Simulation summary

DFT-LDA gives InAuCuBi(11-20) [P3m1] (slab thickness = 6.5 Å) an electronic DOS in a window of about ±0.2 eV centered on the Fermi energy of 0.554 states/eV per atom.

PET-OMAD-S (machine-learned potential) gives Cs2Al2P2S(010) [C2/m] (slab thickness = 5.9 Å) a surface energy per unit area of 0.50 J m-2.

vdW-DF2 gives In_Ru in Ca2Ru2O7 [I4_1/amd] (1 out of 8) an electronic DOS in a window of about ±0.4 eV centered on the Fermi energy of 0.729 states/eV per atom.

BEEF-vdW predicts that Zn_Al (next to 3 Cu and 3 Pt) in Pt2NiCuAl6 [P3m1] (1 out of 24) has an electronic DOS in a window of about ±0.4 eV centered on the Fermi energy of 0.216 states/eV per atom.

hybrid DFT (HSE06) gives AlB2-type MgB2 [P6/mmm] an electronic DOS in a window of about ±0.4 eV centered on the Fermi energy of 0.161 states/eV per atom.

HSEsol predicts that ordered Hg0.5Zn0.5Te [Pna2_1] has a calculated widest band gap in the vicinity of the Fermi level of 0.901 eV and a calculated electronic gap between occupied and empty levels of 0.901 eV.

hybrid DFT (HSE06) gives V_Fe (q = 0) in FePd2Ni5 [I4/mmm] (32-atom supercell) (remark: doubtful: the run may have ended in a false, metastable or unconverged electronic or spin state) an electronic DOS in a window of about ±0.4 eV centered on the Fermi energy of 0.344 states/eV per atom, an electron spin polarization in an energy window around EF of -30.70 %, a total spin moment per cell of 30.63 μB and a largest on-site spin moment of 3.465 μB.

v2-sregTM predicts that a neutral O vacancy (site 4 of 6) in CuGaSn3O8 [Cm] (26-atom cell) has an electronic DOS in a window of about ±0.4 eV centered on the Fermi energy of 0.251 states/eV per atom.

DFT-LDA predicts that V_Ag (q = 0) (next to 10 Ag and 2 Se) in Ag5Se [P-62m] (Ag-rich environment, 36 atoms per supercell) (remark: doubtful: it includes the strain energy of another functional's geometry) has a formation energy E_f of 0.86 eV.

hybrid DFT (HSE06) predicts that Au_Ta in Ba2LaTaO6 [R-3] (1 out of 4) has a calculated widest band gap in the vicinity of the Fermi level of 3.479 eV and a calculated electronic gap between occupied and empty levels of 3.479 eV.

PBEsol+D3(BJ) gives a 2D form of Te2As2Se [R-3m] (N = 2 layers) a calculated band-gap energy of 0.59 eV. Measurements on bulk Te2As2Se (amorphous) find an optical gap of 0.83 eV (298 K, glass; edge at 15% transmission, 0.178 cm thick (absorption about 8 cm-1), optical transmission).

MS-B86bl predicts that Ga6AlP7 [R3m] has a calculated widest band gap in the vicinity of the Fermi level of 1.839 eV and a calculated electronic gap between occupied and empty levels of 1.839 eV.

DFT (PBEsol) gives MnPt5(100) [Cmmm] (slab thickness = 7.7 Å) a WF of 5.35 eV.

HSEsol predicts that MoPtNi4 [F-43m] has an electronic DOS in a window of about ±0.4 eV centered on the Fermi energy of 0.618 states/eV per atom.

DFT (PBEsol) predicts that P_Se (next to 4 Zn) in ordered Cd0.25Zn0.75Se [P-4m2] (1 out of 16) has a calculated widest band gap in the vicinity of the Fermi level of 0.901 eV and a calculated electronic gap between occupied and empty levels of 0.000 eV. Experiment gives Cd0.25Zn0.75Se (alloy, F-43m) a band gap of 2.46 eV (film, 15 K, photoluminescence).

DFT (PBEsol) gives the (110) surface of Ba8Pt3Pd2 [C2/m] (7.6 Å film) a calculated band-gap energy of 0.00 eV.

hybrid DFT (HSE06) gives MgBe2N2(10-11) [P-3m1] (slab thickness = 13.6 Å) a calculated band-gap energy of 3.69 eV.

vdW-DF-cx gives LuCo2Ge2(100) [I4/mmm] (slab thickness = 3.9 Å) (remark: doubtful: it includes the strain energy of another functional's geometry) a surface energy per unit area of 1.95 J m-2.

hybrid DFT (HSE06) predicts that Mg_Sc (q = 0) in Mg2Sc6N [Fm-3m] (36-atom supercell) has an electronic DOS in a window of about ±0.4 eV centered on the Fermi energy of 0.641 states/eV per atom.

DFT-LDA predicts that a (0001) slab of HfSi2 (hafnium disilicide) [P6_222] (slab thickness = 11.3 Å) has a calculated band-gap energy of 0.00 eV. Experiment gives bulk HfSi2 (Cmcm) a band gap of 0 eV (metallic, no gap).

DFT (PBEsol) gives Ti4Fe2Ir4Pd2ZnGa3 [Fmm2] a magnetic moment per atom of 0.06 μB/atom.

r2SCAN+D3(BJ) gives ordered Cs0.2Rb0.8Br(110) [I4/mmm] (slab thickness = 13.9 Å) a valence band maximum below the vacuum level of 5.95 eV.

DFT (PBEsol) predicts that BaSr4Zn [P4/mmm] has a wavenumber of the lowest-lying optical phonon at the Brillouin zone centre (negative if imaginary) of 30.42 cm^-1.

DFT (r2SCAN) gives MgNi2Sb [Fm-3m] an electronic DOS in a window of about ±0.4 eV centered on the Fermi energy of 0.445 states/eV per atom.